{"compound": "scheelite-type CaMoO4", "space_group": "I41/a", "system": "+2% uniaxial strain along [001]", "method": "r²SCAN+rVV10", "volume [Å³/atom]": 13.0, "observed": "unstrained CaMoO4 (I41/a): volume = 12.99 Å³/atom (298 K, diffraction)"}